DFT results

CoOF (space group P41212, No. 92) (up-up-down-down magnetic structure) was studied in DFT-HSE06 (remark: doubtful), where its calculated electronic band gap equals 1.88 eV.
Within DFT-r2SCAN, antifluorite Mg2C (remark: doubtful) is found to have a harmonic mean of the directional hole effective masses of 0.382 m₀.
Within HSEsol+SOC, SrAu2Ga2 (space group P4/nmm) is found to have a calculated electronic band gap of 0.00 eV.
Within WC, In2Al3P4Sb (space group Imm2) (remark: doubtful) is found to have a CBM effective mass of 0.34 m₀.
Within DFT-r2SCAN, NiSi (nickel silicide) (space group Pmmn, No. 59) ([010]–[100] shear strain: +5.4%) is found to have a density of states within about 0.2 eV of the Fermi energy of 0.268 states/eV per atom, a ⟨vF⟩ of 5.965 10⁵ m/s, an elastic strain energy of 13.27 meV/atom and a shear stress σs of 6.861 GPa.
TiGe (titanium germanide) (space group P4/mmm, No. 123) was studied in DFT-HSE06, where its density of states within about 0.2 eV of the Fermi energy equals 0.394 states/eV per atom and its ⟨vF⟩ equals 5.092 10⁵ m/s.
Within DFT (LDA), 1T-HfTe2 (space group P-3m1, No. 164) (-3.6% (0001) biaxial strain) is found to have a density of states within about 0.2 eV of the Fermi energy of 0.349 states/eV per atom, a ⟨vF⟩ of 6.448 10⁵ m/s, an elastic strain energy of 23.11 meV/atom and a mean in-plane stress (negative in compression) of -3.873 GPa.
SO2 (space group P42/mnm, No. 136) was studied in HSE06+D3(BJ), where its density of states within about 0.2 eV of the Fermi energy equals 0.064 states/eV per atom.
Within DFT-PBEsol, Fe2InTaO6 (space group R3) is found to have a density of states within about 0.2 eV of the Fermi energy of 1.124 states/eV per atom.
Within DFT-HSE06, Cu4Sc4Se7S (space group Imm2) is found to have a calculated direct gap Eg,dir of 2.443 eV.
Measurements on C10F8 (P21/c) find a volume of 11.76 Å³/atom (100 K, diffraction). Within PET-MAD-S 1.6+D3(BJ) (machine-learned potential), octafluoronaphthalene (C10F8) is found to have an atomic volume of 12.1 Å³/atom.
wurtzite InAs (space group P63mc, No. 186) (-0.8% (10-10) biaxial strain) was studied in MACE-MPA-0 (machine-learned potential), where its elastic strain energy equals 1.075 meV/atom and its mean in-plane stress (negative in compression) equals -0.726 GPa.
Measurements on ZrAl2 (P63/mmc) find a density of 4.561 g/cm³ (X-ray density). ZrAl2 intermetallic (space group P6222, No. 180) was studied in DFT-r2SCAN, where its ρ equals 4.159 g/cm³, its average nearest-neighbour interatomic distance equals 2.851 angstrom, its a equals 5.214 angstrom, its c lattice constant equals 7.385 angstrom and its ⟨dNN⟩ (Al site, 14-fold coordination) equals 3.149 angstrom.
Ti3Ni3GeSi2 (space group Imm2, No. 44) was studied in DFT-r2SCAN, where its formation enthalpy equals -0.80 eV atom⁻¹.
Within PBEsol+D3(BJ), CsKSF6 (space group P312, No. 149) is found to have an atomic volume of 20.5 Å³/atom.
Re2MoTe6 (space group P-6m2) was studied in DFT-r2SCAN, where its density of states within about 0.2 eV of the Fermi energy equals 0.592 states/eV per atom.
Within DFT-HSE06, Zr2WGe2 (zirconium tungsten germanide) (space group P4/mbm, No. 127) is found to have a density of states within about 0.2 eV of the Fermi energy of 0.217 states/eV per atom, a second-order elastic constant C11 of -61.83 GPa, a second-order elastic constant C12 of 513.0 GPa, a second-order elastic constant C13 of 108.1 GPa, a second-order elastic constant C33 of 258.5 GPa and a second-order elastic constant C44 of 134.0 GPa.
Co2AgCu (space group I-4m2) was studied in DFT-PBEsol, where its formation enthalpy equals 0.21 eV atom⁻¹.
CsOsF6 (cesium osmium fluoride) (space group R-3m, No. 166) was studied in DFT-PBEsol, where its minimum optical phonon frequency ω_min at the Γ point (imaginary modes negative) equals -28.78 cm⁻¹.
KRbCu2C4 (space group P4/mmm) was studied in SevenNet-0 (machine-learned potential), where its formation enthalpy equals 0.19 eV atom⁻¹.
Within WC, Bi2S2Se (space group Immm) (remark: doubtful) is found to have a CBM effective mass of 0.16 m₀.
Within HSE06+D3, Zr2PtS6 (zirconium platinum sulfide) (space group P-31m, No. 162) is found to have a photon energy at which the absorption coefficient reaches 10 μm⁻¹ of 2.329 eV, a reflectance (589 nm) of 31.66 %, a refractive index n (λ = 589 nm) of 3.573, a k (589 nm) of 0.019, a refractive index n (λ = 193 nm) of 2.021 and a k (193 nm) of 1.749.
Measurements on CaMoO4 (I41/a) find a band gap of 3.87 eV (powder, optical band gap). scheelite-type CaMoO4 (space group I41/a) was studied in DFT-HSE06, where its calculated direct gap Eg,dir equals 4.864 eV.
C2Cl4N3P (space group Cmcm, No. 63) was studied in DFT-r2SCAN, where its calculated electronic band gap equals 3.97 eV.
CoPt4 intermetallic (space group I4/mmm, No. 139) (ferromagnetic) was studied in DFT-PBEsol, where its a equals 2.721 angstrom, its c lattice constant equals 19.17 angstrom, its ρ equals 19.64 g/cm³ and its average nearest-neighbour interatomic distance equals 2.648 angstrom.
Within DFT-HSE06, K2MgCoH6 (potassium magnesium cobalt hydride) (space group P-3m1, No. 164) is found to have an atomic volume of 14.3 Å³/atom.
Within HSE12, AgSbTe2 (space group Amm2, No. 38) is found to have a density of states within about 0.2 eV of the Fermi energy of 0.240 states/eV per atom and a ⟨vF⟩ of 7.507 10⁵ m/s.
MoSeTe (space group P3m1, No. 156) (lattice fixed to that of MnSeTe) was studied in DFT-HSE06, where its density of states within about 0.2 eV of the Fermi energy equals 0.208 states/eV per atom and its ⟨vF⟩ equals 2.455 10⁵ m/s.
WReS2Se2 (space group P-6m2) was studied in rev-vdW-DF2, where its atomic volume equals 19.5 Å³/atom.
Within PBEsol+DMFT, WNi7 intermetallic (space group P-6m2, No. 187) (-3% [1-100] uniaxial strain) is found to have a largest screened d-shell local moment in the paramagnetic phase of 0.283 μB, a maximum instantaneous local moment of a d shell of 1.044 μB and a ratio of the quasiparticle effective mass to the band mass of 1.621.
Within DFT-r2SCAN, Sr2Bi2O2Se3 (space group C2/m) (+3% biaxial strain in the (001) plane, other dimensions held) (remark: doubtful) is found to have a harmonic mean of the directional hole effective masses of 0.388 m₀.
Mg4Au3Pb intermetallic (space group R-3m, No. 166) was studied in mBEEF, where its formation enthalpy equals -0.55 eV atom⁻¹.